Simulation summary

Platinum incorporated on the aluminum sublattice (Pt_{Al}) in chalcopyrite CuAlTe2 (1 in every 10 substituted) was studied in r2SCAN, where its calculated widest DOS gap near the Fermi level EF equals 1.185 eV and its calculated energy gap between occupied and unoccupied states equals 0.000 eV. When undoped CuAlTe2 (chalcopyrite, I-42d) is measured, the band gap is 2.06 eV (300 K).

Within HSE06, a neutral oxygen vacancy defect (v_{O}) (site 2 of 7) in monoclinic LiInP2O7 [P21] (supercell of 44 atoms) is found to have a calculated widest DOS gap near the Fermi level EF of 5.257 eV and a calculated energy gap between occupied and unoccupied states of 5.257 eV.

Within B3PW91, cubic CuInAl4O8 [F-43m] (remark: doubtful) is found to have a calculated widest DOS gap near the Fermi level EF of 1.898 eV.

Within HSE06, ScAl4N5 [Cm] is found to have a calculated widest DOS gap near the Fermi level EF of 4.127 eV and a calculated energy gap between occupied and unoccupied states of 4.127 eV. Measurements on Sc0.20Al0.80N (wurtzite, P63mc) find a band gap of 5.4 eV (film, optical absorption).

Within PBEsol, selenium incorporated on the oxygen sublattice (Se_{O}) (site 1 of 2) in Rh2O3(II)-type Al2O3 (1 in every 24 substituted) is found to have a calculated widest DOS gap near the Fermi level EF of 3.457 eV and a calculated energy gap between occupied and unoccupied states of 3.457 eV. In experiments on undoped Al2O3 (α, R-3c), the band gap is 8.7 eV (single crystal).

Within evGW0@r2SCAN, chlorine incorporated on the selenium sublattice (Cl_{Se}) (site 1 of 2) in orthorhombic BeZnSe2 [Pna21] (1 in every 16 substituted) is found to have a calculated widest DOS gap near the Fermi level EF of 1.619 eV and a calculated energy gap between occupied and unoccupied states of 1.039 eV.

Within HSE06, α-B is found to have a calculated widest DOS gap near the Fermi level EF of 2.107 eV and a calculated energy gap between occupied and unoccupied states of 2.107 eV. In experiments on B (β (rhombohedral), R-3m), the band gap is 1.6 eV.

Neutral vanadium on the strontium site in monoclinic SrAgVO4 [P21/m] (supercell of 28 atoms) was studied in HSE06 (remark: doubtful: the moment doesn't fit the electron count, so bands are partly filled on this k-mesh), where its calculated widest DOS gap near the Fermi level EF equals 1.407 eV, its calculated energy gap between occupied and unoccupied states equals 0.000 eV, its total spin magnetic moment of the cell equals 2 μB and its largest on-site spin moment equals 1.433 μB.

Within HSE06, antimony incorporated on the titanium sublattice (Sb_{Ti}) (site 2 of 3) in triclinic Na2Ti6O13 [P-1] (1 in every 12 substituted) is found to have a calculated widest DOS gap near the Fermi level EF of 4.434 eV and a calculated energy gap between occupied and unoccupied states of 0.000 eV. Measurements on undoped Na2Ti6O13 (C2/m) find a band gap of 3.5 eV (powder).

Within r2SCAN, a neutral fluorine vacancy defect (Va_{F}) (site 5 of 6) in triclinic BaVSnF6 [P1] (supercell of 27 atoms) is found to have a calculated widest DOS gap near the Fermi level EF of 0.863 eV and a calculated energy gap between occupied and unoccupied states of 0.000 eV.

Within HISS, triclinic InGa6P3As4 [P1] is found to have a calculated widest DOS gap near the Fermi level EF of 1.963 eV and a calculated energy gap between occupied and unoccupied states of 1.963 eV.

Within B3PW91, β-TeI is found to have a calculated widest DOS gap near the Fermi level EF of 1.735 eV and a calculated energy gap between occupied and unoccupied states of 1.735 eV. In the lab, it shows a band gap of 0.78 eV (β, single crystal, thermal gap from conductivity, electrical conductivity vs temperature).

Within r2SCAN, gold incorporated on the aluminum sublattice (Au_{Al}) (6-fold site) in brownmillerite-type Ca2Al2O5 (1 in every 8 substituted) is found to have a calculated widest DOS gap near the Fermi level EF of 2.432 eV and a calculated energy gap between occupied and unoccupied states of 2.432 eV.

Within GW (G₀W₀@r2SCAN), a neutral selenium vacancy defect (v_{Se}) (site 3 of 5) in monoclinic Cd4Hg2Se5Te [Cm] (supercell of 36 atoms) is found to have a calculated widest DOS gap near the Fermi level EF of 0.948 eV and a calculated energy gap between occupied and unoccupied states of 0.948 eV.

Neutral sulfur on the selenium site (S_{Se}) in trigonal ordered HfS1.5Se0.5 [P3m1] (supercell of 24 atoms) was studied in evGW0@PBEsol, where its calculated widest DOS gap near the Fermi level EF equals 1.580 eV and its calculated energy gap between occupied and unoccupied states equals 1.580 eV.

tetragonal TiS2 [I41/amd] was studied in HISS+SOC, where its calculated widest DOS gap near the Fermi level EF equals 0.529 eV and its calculated energy gap between occupied and unoccupied states equals 0.529 eV. Measurements on TiS2 (C6 (CdI2 type), P-3m1) find an optical gap of 0.7 eV (298 K, near-stoichiometric, slightly Ti-rich).

Within PBE0, rhombohedral perovskite KNbO3 is found to have a calculated widest DOS gap near the Fermi level EF of 4.429 eV and a calculated energy gap between occupied and unoccupied states of 4.429 eV.

Neutral copper in an interstitial position (Cu_{i}) in rhombohedral InAl4As4Sb [R3m] (supercell of 40 atoms) was studied in SCAN0, where its calculated widest DOS gap near the Fermi level EF equals 0.456 eV and its calculated energy gap between occupied and unoccupied states equals 0.000 eV.

Iodine incorporated on the tellurium sublattice (I_{Te}) in kawazulite (Bi2Te2Se) (1 in every 14 substituted) was studied in SCAN+rVV10, where its calculated widest DOS gap near the Fermi level EF equals 0.277 eV and its calculated energy gap between occupied and unoccupied states equals 0.000 eV. In experiments on Bi2Te2Se (R-3m), the band gap is 0.3 eV (n-type).

rhombohedral ZnO [R3m] was studied in AM05, where its calculated widest DOS gap near the Fermi level EF equals 0.680 eV and its calculated energy gap between occupied and unoccupied states equals 0.680 eV. In the lab, ZnO (phase not stated) shows a band gap of 3.2 eV (near room temperature).

Sb substituting for Te (site 3 of 4) in Cd6SSeTe4 [P3m1] (1 in 12) was studied in r2SCAN+D4 (remark: doubtful: the moment doesn't fit the electron count, so bands are partly filled on this k-mesh), where its calculated widest DOS gap near the Fermi level EF equals 0.352 eV and its calculated energy gap between occupied and unoccupied states equals 0.000 eV.

Within evGW@r2SCAN, selenium incorporated on the sulfur sublattice (Se_{S}) (site 2 of 3) in hexagonal La3AgSnS7 [P63] (1 in every 14 substituted) is found to have a calculated widest DOS gap near the Fermi level EF of 4.052 eV and a calculated energy gap between occupied and unoccupied states of 4.052 eV.

Nickel incorporated on the gallium sublattice (Ni_{Ga}) in orthorhombic Ga2Al5P7 [Imm2] (1 in every 4 substituted) was studied in HSE06 (remark: doubtful: the moment doesn't fit the electron count, so bands are partly filled on this k-mesh), where its calculated widest DOS gap near the Fermi level EF equals 0.328 eV, its calculated energy gap between occupied and unoccupied states equals 0.000 eV, its total spin magnetic moment of the cell equals 2 μB and its largest on-site spin moment equals 1.257 μB.

Within TPSSh, neutral selenium on the tellurium site (Se_{Te}) (next to 3 Ge) in rhombohedral Sn2Ge3Se2Te3 [R3m] (supercell of 40 atoms) (remark: doubtful) is found to have a calculated widest DOS gap near the Fermi level EF of 0.517 eV and a calculated energy gap between occupied and unoccupied states of 0.517 eV.